With PBE+D3(BJ), we obtain for orthorhombic Sb2Se3 (antimony selenide) in Pnma, no. 62 ((100) biaxial strain, ε = -1.5%) a volume of 26.0 Å³/atom. Measurements on unstrained Sb2Se3 (Pnma) find a volume of 26.92 Å³/atom (diffraction).

With PBEsol+D3(BJ), we obtain for monoclinic Ge2ZnO3 in C2/m, no. 12 a hole mass (harmonic mean over directions) of 1.225 m_e.

Calculations on orthorhombic MgZnCu in Imma, no. 74 with DFT (PBE) yield a density of states within about 0.2 eV of the Fermi level of 0.251 states/eV per atom.

With DFT (r2SCAN), we obtain for tetragonal HfGeO4 (hafnium germanate) in P-4m2, no. 115 (remark: doubtful) a hole mass (harmonic mean over directions) of 1.653 m_e.

With r2SCAN+rVV10, we obtain for W2Ti2S3Se5 in P3m1 a density of states within about 0.4 eV of the Fermi level of 0.205 states/eV per atom.

Calculations on tetragonal W2NiAl5 in P4/mmm, no. 123 with DFT (r2SCAN) yield a density of states within about 0.2 eV of the Fermi level of 0.482 states/eV per atom, a spin polarisation near the Fermi level of -66.27 % and a largest spin moment on one atom of 0.488 μB.

Calculations on β-tin in I41/amd, no. 141 with GFN1-xTB (tight binding) yield a volume of 22.2 Å³/atom. Experimentally, Sn (I41/amd) has a volume of 27.05 Å³/atom (diffraction).

With DFT (PBE), we obtain for orthorhombic Mg4Zn3O7 in Imm2, no. 44 ((010) biaxial strain, ε = +3%) a volume of 10.2 Å³/atom.